crystal	theory	unit-cell edge length a [angstrom]	expt.
D03 Fe3Ga	PBE+D3	5.699	a = 5.812 Å